DFT results

Q: What does r²SCAN+rVV10 give for Ba3InS4Cl (#140)?
A: The volume is 28 Å³/atom.
In experiments on it, the volume is 27.93 Å³/atom (296 K, diffraction).